DFT results

| Formula | Symmetry | System | measured | Theory | Remark | Result |
|---|---|---|---|---|---|---|
| WO3 (tungsten trioxide) | No. 204 | - | WO3 (phase not stated): band gap = 2.6 eV (direct) | HSE06 | doubtful | calculated VBM–CBM gap 1.73 eV |
| AlCd2Ga | No. 12 | - | - | HSE06 | - | enthalpy of formation 0.10 eV/atom |
| MnPt4 | No. 87 | - | - | r²SCAN+SOC | not the ground state | magnetic moment 1.01 μ_B/atom |
| AlAsO4 | F-43m | - | - | r2SCAN | doubtful | hole effective mass (harmonic mean over directions) 1.793 m_0 |
| Co3PtSi4 | R3 | - | - | PBEsol | - | incompressibility 233 GPa |
| Au4TiZn3 | No. 123 | - | - | r2SCAN | - | a 4.474 angstrom; lattice constant c 6.397 angstrom; density ρ 13.38 g/cm3; average distance from each atom to its closest neighbor 2.749 angstrom |
| CN2Ta3V3 | No. 156 | - | - | PBEsol | - | mean atomic volume 11.9 Å3/atom |
| Ag3ScIn2Te6 | C2 | - | - | r²SCAN+D3(BJ) | doubtful | static dielectric constant ε_0 11.1 |
| wurtzite BeO | P63mc | +4.5% shear strain between [1-100] and [11-20] | unstrained BeO (wurtzite, P63mc): band gap = 10.63 eV (77 K, direct) | PBE0-1/3 | - | calculated E_g^dir 11.12 eV |
| AlInLi2S3Se | No. 1 | under biaxial strain of +0.8% in the (001) plane | - | PBEsol | - | lowest q = 0 optical phonon frequency ν_opt (minus sign if imaginary) 83.49 cm^-1 |
| C2V3 | No. 167 | - | - | r²SCAN+SOC | - | mean atomic volume 10.2 Å3/atom |
| BaLi2O4Sn | No. 121 | - | - | MACE-MPA-0+D3(BJ) (machine-learned potential) | - | mean atomic volume 14.1 Å3/atom |
| CuGeZr | No. 194 | - | - | HISS | - | lowest q = 0 optical phonon frequency ν_opt (minus sign if imaginary) 79.06 cm^-1 |
| AlCuFe | No. 129 | - | - | PBEsol | - | density of states within about 0.2 eV of the Fermi energy 0.478 states/eV per atom; DOS spin polarization near E_F -6.66 %; highest spin magnetic moment among all atomic sites 1.935 μ_B |
| hexagonal barium bromide | - | - | BaBr2 (Pnma): volume = 33.90 Å³/atom (diffraction) | MACE-MPA-0+D3(BJ) (machine-learned potential) | - | mean atomic volume 33.6 Å3/atom |
| Co2Ge2TiZn | No. 164 | - | - | PBEsol | - | density of states within about 0.2 eV of the Fermi energy 0.722 states/eV per atom; modulus of rigidity (Hill average) 65.00 GPa; Young's modulus (Voigt–Reuss–Hill average) 171.5 GPa; elastic modulus C11 302.9 GPa; elastic modulus C12 131.0 GPa; elastic modulus C13 99.48 GPa |
| B2Ta2V | No. 127 | lattice parameters set to VMo2B2 values | - | r2SCAN | - | resistivity ρ at 300 K 7.0 micro-ohm cm |
| Cd5HgSe6 | No. 156 | - | - | PET-MAD-S 1.6 (machine-learned potential) | - | enthalpy of formation -0.68 eV/atom |
| Zn3Ag | Cmmm | on the lattice of Cd3Ag | - | r2SCAN | - | density of states within about 0.2 eV of the Fermi energy 0.320 states/eV per atom; mean carrier speed at the Fermi energy 10.70 10⁵ m/s |
| Sr3GeO | Imma | - | - | HSE06 | without LO-TO splitting | highest Γ-point phonon frequency 343 cm^-1 |
| cubic spinel zinc gallate | - | uniaxial [111] strain of -1.5% | - | LC-ωPBE | - | calculated E_g^dir 10.09 eV |
| N3NbTiZr | No. 149 | - | - | PBEsol | - | incompressibility 279 GPa |
| Ag2S2Se2SiZn | No. 5 | - | - | r2SCAN | - | ⟨ε_∞⟩ 6.439; orientationally averaged refractive index in the long-wavelength limit 2.537 |
| CuPtRh2 | No. 139 | - | - | OFR2 | doubtful: it includes the strain energy of another functional's geometry | enthalpy of formation -0.01 eV/atom |
| Fe2Nb2PdTi | No. 107 | - | - | LDA | doubtful: it includes the strain energy of another functional's geometry | ΔH_mix relative to Ti3Fe2Pd (P4/mmm) and Nb3Fe2Pd (P4/mmm) -40.80 meV per atom |
| CCuNSe | No. 160 | - | - | vdW-DF-cx | - | enthalpy of formation 0.40 eV/atom |
| SbAs3N4O4 | P1 | - | - | LDA | - | electron effective mass 0.55 m_0 |
| Cs2Se4SrZn2 | No. 12 | - | - | r2SCAN | doubtful | hole effective mass (harmonic mean over directions) 0.772 m_0 |
| Ag2AuSr | No. 160 | - | - | AM05 | - | enthalpy of formation -0.29 eV/atom |
| PbZn5S4Te2 | Cm | on the lattice of HgZn5S4Te2 | - | DD-r²SCANH+SOC | - | calculated E_g^dir 2.337 eV |
| EuC2 (europium dicarbide) | No. 139 | - | - | PBEsol+U | - | density of states within about 0.2 eV of the Fermi energy 0.615 states/eV per atom; mean carrier speed at the Fermi energy 1.853 10⁵ m/s; DOS spin polarization near E_F 84.15 %; highest spin magnetic moment among all atomic sites 6.532 μ_B |
| AlPtTa | No. 216 | - | - | LDA | - | electron effective mass 0.13 m_0 |